First-principles data

Experiment gives LiNbO3 (R3c) a volume of 10.62 Å³/atom (293 K, diffraction). MACE-MPA-0 (machine-learned potential) gives LiNbO3 [C2/m] an atomic volume of 12.7 Å³ per atom.
MACE-MPA-0+D3(BJ) (machine-learned potential) gives BaO6SnZr2 [Pmm2] an atomic volume of 15.1 Å³ per atom.
Experiment gives As2Se3 (P21/c) a volume of 25.93 Å³/atom (diffraction). PBE+D3(BJ) gives As2Se3 [P21/c] an atomic volume of 24.1 Å³ per atom.
Experimentally, Ga2S3 (Cc) has a volume of 21.34 Å³/atom (294 K, diffraction). PET-OMAD-S (machine-learned potential) gives monoclinic Ga2S3 [Cc] an atomic volume of 21.3 Å³ per atom.
As measured, GeO2 (P3221) has a volume of 13.54 Å³/atom (298 K, diffraction). SevenNet-0 (machine-learned potential) predicts that α-quartz GeO2 [P3221] has an atomic volume of 14.3 Å³ per atom.
DFT (PBE) gives GeO8SiSn2 [Immm] an atomic volume of 10.7 Å³ per atom.
DFT (PBEsol) gives CNTaZr [P4/mmm] an atomic volume of 11.4 Å³ per atom.
DFT-LDA gives Fe2PdPt [Pmmm] an atomic volume of 12.9 Å³ per atom.
DFT (PBEsol) gives Si2TaTi [P-6m2] an atomic volume of 15.2 Å³ per atom.
PET-OMat-S (machine-learned potential) predicts that Nb5S2Te2 [C2/m] has an atomic volume of 19.5 Å³ per atom.
DFT (PBE) gives CLiNO [Cm] an atomic volume of 11.3 Å³ per atom.
PW91 predicts that WMo2 [Fmmm] has an atomic volume of 16.0 Å³ per atom.
DFT (PBEsol) gives Al2PSb [P-4m2] an atomic volume of 24.6 Å³ per atom.
PET-MAD-S 1.6 (machine-learned potential) predicts that N4Nb2TiZr [C2/m] has an atomic volume of 10.9 Å³ per atom.
PBEsol+D3(BJ) predicts that AsBi4BrSeTe3 [Cm] has an atomic volume of 30.2 Å³ per atom.
Experiment gives AsSc (Fm-3m) a volume of 20.39 Å³/atom (diffraction). DFT (PBEsol) gives rock-salt AsSc [Fm-3m] an atomic volume of 19.8 Å³ per atom.
DFT (PBEsol) predicts that AsTe [P63/mmc] has an atomic volume of 24.9 Å³ per atom.
DFT (PBE) predicts that SeTe5 [P2] has an atomic volume of 34.0 Å³ per atom.
CHGNet 0.3.0+D3(BJ) (machine-learned potential) gives Ag2BaSe4Ti [I222] (remark: doubtful: it relaxed to a cell whose proportions differ from the given one's by over 8%) an atomic volume of 25.6 Å³ per atom.
r2SCAN meta-GGA predicts that GeSi5Sn2 [P3m1] has an atomic volume of 23.8 Å³ per atom.
DFT (PBEsol) predicts that Ba2GeSi3 [Imm2] has an atomic volume of 25.4 Å³ per atom.
DFT (PBEsol) predicts that MgO4Zn3 [Amm2] has an atomic volume of 12.3 Å³ per atom.
In the lab, Se2Si (Ibam) shows a volume of 28.25 Å³/atom (diffraction). DFT-LDA gives Se2Si [I-42d] an atomic volume of 24.2 Å³ per atom.
MACE-MPA-0+D3(BJ) (machine-learned potential) predicts that Li2NbO6Ta [R-3] has an atomic volume of 10.8 Å³ per atom.